Volume: calculated and measured

Eu2Pt3Si5 (Ibam). Calculations give 18.09 Å³/atom with PBE+U and 17.58 Å³/atom with DFT-r2SCAN. Experiment gives 17.51 Å³/atom (293 K, diffraction).

C32H22CuN8O4S4 (P1). Calculations give 11.08 Å³/atom with rVV10, 11.07 Å³/atom with PET-OMat-S+D3(BJ) (machine-learned potential) and 10.95 Å³/atom with r²SCAN+rVV10. Experiment gives 11.68 Å³/atom (293 K, diffraction).

Li(H2SeO3)(HSeO3) (Pc). Calculations give 10.82 Å³/atom with DFT-r2SCAN, 10.6 Å³/atom with DFT-PBEsol, 11.47 Å³/atom with DFT-HSE06, 11.51 Å³/atom with PBE0, 10.47 Å³/atom with HSEsol, 11.76 Å³/atom with vdW-DF2, 9.75 Å³/atom with DFT (LDA) and 11.92 Å³/atom with DFT-PBE. Experiment gives 10.77 Å³/atom (diffraction) and 10.82 Å³/atom (diffraction).

MgCrO4·11H2O (P-1). Calculations give 8.93 Å³/atom with r²SCAN+rVV10. Measurements give 9.29 Å³/atom (10 K, diffraction).

pectolite (NaCa2Si3O8(OH)). Calculations give 11.96 Å³/atom with DFT-r2SCAN. Experiment gives 11.99 Å³/atom (diffraction) and 12.00 Å³/atom (diffraction).

C36H44 (P-1). Calculations give 7.96 Å³/atom with r²SCAN+rVV10. Measurements give 8.29 Å³/atom (100 K, diffraction).

Cs2SiAs2 (Ibam). Calculations give 36.16 Å³/atom with DFT-r2SCAN, 34.69 Å³/atom with DFT-PBEsol, 34.95 Å³/atom with r²SCAN+rVV10, 37.29 Å³/atom with DFT-PBE, 36.44 Å³/atom with DFT-HSE06, 32.66 Å³/atom with PBEsol+D3(BJ), 35.73 Å³/atom with MACE-MPA-0 (machine-learned potential) and 32.15 Å³/atom with PET-OMAD-S+D3(BJ) (machine-learned potential). Experiment gives 35.06 Å³/atom (diffraction).

C16H16CdO10S (C2). Calculations give 9.55 Å³/atom with r²SCAN+rVV10. In the lab it is 10.08 Å³/atom (295 K, diffraction).

C4H11NO4 (P21). Calculations give 7.39 Å³/atom with r²SCAN+rVV10. Experiment gives 7.71 Å³/atom (103 K, diffraction).

rhodonite (MnSiO3). Calculations give 11.65 Å³/atom with r²SCAN+U. Measurements give 11.50 Å³/atom (diffraction) and 11.60 Å³/atom (diffraction).

C18H20O4 (P-1). Calculations give 8.3 Å³/atom with r²SCAN+rVV10. Experiment gives 9.01 Å³/atom (293 K, diffraction) and 9.08 Å³/atom (293 K, diffraction).

NdRh2Si2 (I4/mmm). Calculations give 17.19 Å³/atom with CHGNet 0.3.0 (machine-learned potential), 17.16 Å³/atom with DFT-PBE, 16.96 Å³/atom with DFT-r2SCAN, 17.28 Å³/atom with MACE-MPA-0 (machine-learned potential) and 16.6 Å³/atom with DFT-PBEsol. In the lab it is 16.59 Å³/atom (diffraction), 16.74 Å³/atom (diffraction) and 16.48 Å³/atom (diffraction).